According to LAK, Ba2SrInO (space group P4/mmm) has a volume per atom of 33 A^3/atom.

At the DFT-PBEsol level, Mn2MoN (space group R3m) (-1% equibiaxial strain in (11-20)) shows a volume per atom of 10 A^3/atom.

According to r2SCAN+rVV10, Rh2RuAl4 (space group R3m) has a volume per atom of 14 A^3/atom.

At the hybrid DFT (HSE06) level, Mg3FeO4 (space group Cmmm) (remark: not the ground state) shows a volume per atom of 10 A^3/atom.

Experimentally, unstrained V3Se4 (C2/m) has a volume of 18.24 Å³/atom (diffraction). At the MACE-MPA-0 (machine-learned potential) level, V3Se4 (space group P-1) (under uniaxial strain of +1.5% in the [100] direction) shows a volume per atom of 19 A^3/atom.

According to DFT-PBEsol, Pd2Ni3B2 (space group C2/m) has a volume per atom of 10 A^3/atom.

At the DFT (r2SCAN) level, Ba2NiAg3Si2 (space group P3m1) (external pressure of 2 GPa) shows a volume per atom of 23 A^3/atom.

At the DFT-PBEsol level, Zr3NbAl2C2 (space group P3m1) (+1% equibiaxial strain in (0001)) shows a volume per atom of 16 A^3/atom.